{"formula": "orthorhombic TbCoO3 (terbium cobaltite)", "sg": "Pnma, no. 62", "xc": "DFT-PBE", "volume [Å³ per atom]": 10.6, "lab value": "volume = 10.42 Å³/atom (diffraction)"}
{"formula": "tetragonal Cd2GeSiP4", "sg": "I-4, no. 82", "xc": "DFT-HSE06", "calculated least direct gap [eV]": 2.08}
{"formula": "monoclinic Li7Sn3", "sg": "P21/m, no. 11", "xc": "DFT-r2SCAN", "formation energy [eV per atom]": -0.43}
{"formula": "triclinic Li2Ho3F11", "sg": "P1, no. 1", "xc": "DFT-r2SCAN", "remark": "4f moments left out", "magnetic moment [μB per atom]": 0.00}
{"formula": "rhombohedral Pu2Pt3Ga", "sg": "R-3m, no. 166", "xc": "DFT-PBE", "volume [Å³ per atom]": 19.1}
{"formula": "tetragonal Li2MgSiSe4", "sg": "I-42m, no. 121", "xc": "r2SCAN+rVV10", "density [g/cm³]": 3.44, "cohesive energy [eV/atom]": 3.70}
{"formula": "triclinic NiCr2SiO6", "sg": "P-1, no. 2", "xc": "r2SCAN+U", "density [g/cm³]": 4.80, "energy above competing phases [meV/atom]": 81}
{"formula": "rhombohedral SrBeC4", "sg": "R32, no. 155", "xc": "DFT-r2SCAN", "density [g/cm³]": 2.12, "energy above competing phases [meV/atom]": 340, "cohesive energy [eV/atom]": 5.82}
{"formula": "orthorhombic BaHf2O5", "sg": "Cmmm, no. 65", "xc": "DFT-r2SCAN", "density [g/cm³]": 8.46, "energy above competing phases [meV/atom]": 100, "cohesive energy [eV/atom]": 7.23}
{"formula": "BaTcBr6", "sg": "R-3m", "xc": "r2SCAN+rVV10", "magnetic moment [μB per atom]": 0.00}
{"formula": "tsumoite (bismuth monotelluride)", "xc": "DFT-r2SCAN", "magnetic moment [μB per atom]": 0.00}
{"formula": "orthorhombic LiFeGe", "sg": "Pmmn, no. 59", "xc": "DFT-r2SCAN", "formation energy [eV per atom]": -0.15}
{"formula": "orthorhombic LiAgS", "sg": "Fddd, no. 70", "xc": "DFT-r2SCAN", "volume [Å³ per atom]": 18.8}
{"formula": "cubic Tl2TcI6", "sg": "Fm-3m, no. 225", "xc": "DFT-HSE06", "calculated band gap [eV]": 1.46}
{"formula": "monoclinic LaLu2BiO6", "sg": "P21/m, no. 11", "xc": "DFT-r2SCAN", "volume [Å³ per atom]": 14.6}
{"formula": "hexagonal Hf5NiSn3", "sg": "P63/mcm, no. 193", "xc": "DFT-r2SCAN", "formation energy [eV per atom]": -0.45}